G₀W₀@r²SCAN run on K2TiTeO6 in #225 finished: electron energy at the onset of rapid impact ionization from G0W0 = 6.3 eV, computed G₀W₀ QP energy gap taken as input to the ionization rates = 3.45 eV, onset energy of fast impact ionization for holes (G0W0) = 5.8 eV, one-shot GW lifetime of electrons 15 eV above the bottom of the conduction band = 1.58 fs
Boltzmann equation in r²SCAN run on LiMgAlO3 in #44, temperature: 300 finished: direction-averaged lattice contribution to the thermal conductivity at 300 K from Boltzmann transport theory at the r2SCAN level = 23.04 W/mK, minimum over directions of the r2SCAN lattice thermal conductivity (LTC) at 300 K = 16.6 W/mK, κL anisotropy (max/min) at 300 K from the r²SCAN phonon BTE = 1.74, average phonon broadening relative to mode frequency at 300 K from the BTE with the r2SCAN functional = 1.23 %, wave-like tunneling fraction of the lattice thermal conductivity at 300 K from the Boltzmann transport equation with r2SCAN = 1.97 %
HSE06+D3 run on WSe2 in #187 finished: cell volume per atom = 19 Å³/atom [observed: WSe2 (P63/mmc): volume = 20.26 Å³/atom (diffraction)]
r2SCAN run on MgZn4InAlO8 in R3m finished: electron density-of-states effective mass = 0.31 m0, valence-band DOS effective mass = 3.31 m0, smallest splitting between the lowest and next conduction bands near the conduction band minimum = 0.78 eV, electron effective mass in the lightest direction = 0.27 m0, electron effective mass in the heaviest direction = 0.51 m0, splitting between the spin-up and spin-down conduction band minima = 0.00 eV
r²SCAN+rVV10 run on OsW2Te4 in #1 finished: formation enthalpy = -0.1 eV atom⁻¹
HSE06 run on SrGa2S4 in Fddd finished: computed lowest direct bandgap = 4.01 eV, ρ = 3.54 g/cm3, decomposition energy (negative if stable) = -53 meV per atom
r²SCAN's bands fitted to HSE06's (with spin-orbit coupling) run on HgAsP in #92, temperature: 600, bands: hse06, carriers: electrons, doping: 19 finished: HSE06+SOC band gap of the bands used = 1.29 eV
Boltzmann equation in PET-MAD, on a structure that the potential relaxed and DFT didn't run on YSiAsO6 in #149, temperature: 300 finished: κC/(κP + κC) at 300 K (phonon BTE, ML potential) = 1.81 %, four-phonon scattering rate normalized to the total rate for heat-carrying phonons at 300 K (BTE with MLP force constants) = 2.7 %, thermal-conductivity-weighted median phonon mean free path at 300 K from the BTE with a machine-learning interatomic potential = 40.3 nm, 300 K lattice thermal conductivity (LTC) along a from the Peierls–Boltzmann equation using a machine-learned potential = 17.05 W/mK, lattice thermal conductivity along the b axis at 300 K from the Boltzmann transport equation with a machine-learning potential = 17.05 W/mK, κL along c at 300 K (MLIP-BTE) = 14.05 W/mK
r2SCAN run on GaRuO4 in P21/c finished: shear modulus = 97 GPa, Young modulus = 256 GPa
r²SCAN with the coupling to phonons run on Ti3NbN4 in #194 finished: Sommerfeld coefficient γ (r2SCAN, SOC-corrected where applicable) = 17.61 mJ/(mol K²)
r²SCAN+DMFT at 600 K with a fixed double counting run on CaDy3CrMn3B16 in #6 finished: resistivity change with the assumed scattering rate scaled by 0.1 = 41 %, electronic contribution to the thermal conductivity of the paramagnetic phase at 600 K (DMFT) = 4.0 W/mK
r²SCAN+U run on Bi2FeInO6 in #7 finished: cell volume per atom = 13 Å³/atom
r²SCAN+rVV10 run on Cs2HgCl4 in #18 finished: cell volume per atom = 36 Å³/atom [observed: Cs2HgCl4 (Pnma): volume = 35.76 Å³/atom (295 K, diffraction)]
Meep, on r²SCAN run on TaV2Si6 in #21, gap: HSE06, wavelength: 365, period: 100, width: 30, height: 150 finished: extinction ratio of the wire-grid polariser at a wavelength of 365 nm = 46.5 dB, transmission of the wire grid at 365 nm = 58 %
r2SCAN run on Mg2ZnF6 in #136 finished: ρ = 3.80 g/cm3, decomposition energy (negative if stable) = 1 meV per atom, cohesive energy (E_coh) = 4.55 eV atom⁻¹
Boltzmann equation in r²SCAN+rVV10 run on AuAsTe in #15, temperature: 300 finished: direction-averaged lattice contribution to the thermal conductivity at 300 K from Boltzmann transport theory at the r2SCAN level = 3.77 W/mK, r2SCAN BTE phonon thermal conductivity κph in the direction of poorest heat conduction at 300 K = 1.95 W/mK, κL anisotropy (max/min) at 300 K from the r²SCAN phonon BTE = 2.60, average phonon broadening relative to mode frequency at 300 K from the BTE with the r2SCAN functional = 0.85 %, wave-like tunneling fraction of the lattice thermal conductivity at 300 K from the Boltzmann transport equation with r2SCAN = 1.61 %
r²SCAN+U run on CoTiTa2O8 in Cmmm finished: shear modulus = 99 GPa, Young modulus = 256 GPa
r2SCAN run on Li4Cu2TaVS8 in #115, temperature: 300 finished: lattice contribution to the c-axis thermal conductivity at 300 K from Boltzmann transport theory at the r2SCAN level = 7.87 W/mK
r²SCAN+rVV10 run on ZnCl2 in Ibam finished: formation enthalpy = -1.4 eV atom⁻¹ [observed: ZnCl2 (phase not stated): formation enthalpy = -1.44 eV/atom (298 K)]
PBEsol run on CaAu2 in #74, (031)-oriented surface finished: surface energy σ = 0.9 J/m^2
r2SCAN run on Na5CuSb2 in #166 finished: net magnetization = 0.0 μB/atom
vdW-DF3-opt2 run on Ba3Al2C3 in #189 finished: ρ = 5.04 g/cm3, decomposition energy (negative if stable) = 439 meV per atom, electronic DOS g(EF) = 0.46 per eV per atom
r2SCAN run on ScMoC2 in #194, (10-13)-oriented surface finished: surface energy σ = 2.2 J/m^2
r²SCAN+rVV10, for the best-conducting or the mean polarisation run on Sr2Hg4Nb3O10 in Cmmm (remark: above a zero of ε1 at 1.28 eV that is too damped to count) finished: lowest plasmon energy ħω_p (highest-conductivity or averaged polarization) = 2.74 eV